[PBEsol] HfZr3Se8 (Amm2) (remark: doubtful: the gap is so narrow that the bands may be inverted): hole mass (harmonic mean over directions) = 0.240 m_e
[PBEsol+D3(BJ)] t-Te, +1% (0001) biaxial strain: lowest optical phonon at the zone centre (negative if imaginary) = 82.97 cm⁻¹
[PBEsol+D3(BJ)-ATM] AlYO3 (I4/mcm, No. 140): mean electron effective mass = 0.62 electron masses
[rev-vdW-DF2] ordered CdSe0.5Te0.5 (P4/nmm, No. 129), starting structure Pmn2_1: density of states within about 0.2 eV of the Fermi level = 0.352 states/eV per atom, energy relative to the P4/nmm structure = -0.16 meV/atom
[PBE+D3(BJ)] W3NbS5Se3 (Pm, No. 6), +1.5% (001) biaxial strain (remark: doubtful): density of states within about 0.4 eV of the Fermi level = 0.256 states/eV per atom
[PBEsol] TiVSi4 (F222), at 6 GPa: density of states within about 0.2 eV of the Fermi level = 0.316 states/eV per atom
[vdW-DF] ordered InP0.5Sb0.5 (R3m, No. 160), shear strain of +4.5% between the [1-100] and [11-20] directions: energy relative to the unstrained cell = 4.389 meV/atom, shear stress = 0.952 GPa
[SevenNet-l3i5 (machine-learned potential)] MgPbSSe (R3m, No. 160): formation energy = -0.9 eV per atom
[PBE] NiFeC2O6 (R-3, No. 148) (remark: not the ground state): formation energy = -1.2 eV per atom
[r²SCAN] ordered In0.5Al0.5P0.5As0.5 (P3m1, No. 156): elastic Debye temperature = 341.9 K
[PET-MAD-S 1.6 (machine-learned potential)] ReWS6 (P4/mmm, No. 123): formation energy = 0.0 eV per atom
[PBE] CuNiZr (P-62m, No. 189), uniaxially strained by +0.75% along [1-100]: density of states within about 0.2 eV of the Fermi level = 0.741 states/eV per atom, energy relative to the unstrained cell = 0.224 meV/atom, uniaxial stress, positive in tension = 0.670 GPa
[PET-MAD-S 1.6 (machine-learned potential)] HgK2As (P63/mmc, No. 194), -1% (10-10) biaxial strain: energy relative to the unstrained cell = 0.422 meV/atom, mean in-plane stress, positive in tension = -0.187 GPa
[LDA] ordered InTe0.375Se0.375S0.25 (Pm, No. 6): volume = 29 Å³ per atom
[r²SCAN+rVV10] In3GaAs4 (P-43m): calculated band gap = 0.0 eV [measured: In0.75Ga0.25As (alloy, F-43m): band gap 0.57 eV (12 K, band-to-band photoluminescence peak)]
[r²SCAN] Al2AsN (P4/mmm), -4.5% uniaxial strain along [100], other dimensions held (remark: without LO-TO splitting): highest zone-center phonon frequency = 501 cm⁻¹
[PBE] Zn3Mn (P-6m2, No. 187) (remark: not the ground state): formation energy = 0.1 eV per atom
[PBEsol] InCuF4 (C2/m, No. 12): longest distance from In to its first shell of neighbours = 2.149 Å
[PET-MAD-S 1.6+D3(BJ) (machine-learned potential)] 4H-GeC, initially P63mc, polymorph 2: volume = 12 Å³ per atom
[PBE] Hf2ScKO6 (Amm2, No. 38), under 5 GPa: volume = 14 Å³ per atom
[PBEsol] PdCuAgGe (F-43m, No. 216): density = 10.01 g/cm³, mean distance to the nearest neighbour = 2.663 Å, lattice constant a = 6.149 Å, mean distance from the Ge site to its 8 nearest neighbours = 2.663 Å
[revPBE] MgOsYLu (F-43m, No. 216), uniaxially strained by +1.6% along [110]: density of states within about 0.2 eV of the Fermi level = 0.599 states/eV per atom, mean Fermi velocity = 4.549 10⁵ m/s
[r²SCAN] LuInTa2O8 (P2), +3% biaxial strain in the (001) plane, other dimensions held (remark: doubtful): hole mass (harmonic mean over directions) = 1.872 m_e, energy relative to the unstrained cell = 25.61 meV/atom
[r²SCAN+rVV10] GeBiGa3Te7 (P3m1, No. 156), +0.75% (0001) biaxial strain (remark: doubtful: the average over energy may be far from the value at the Fermi level itself, and can even change the other way): density of states within about 0.4 eV of the Fermi level = 0.292 states/eV per atom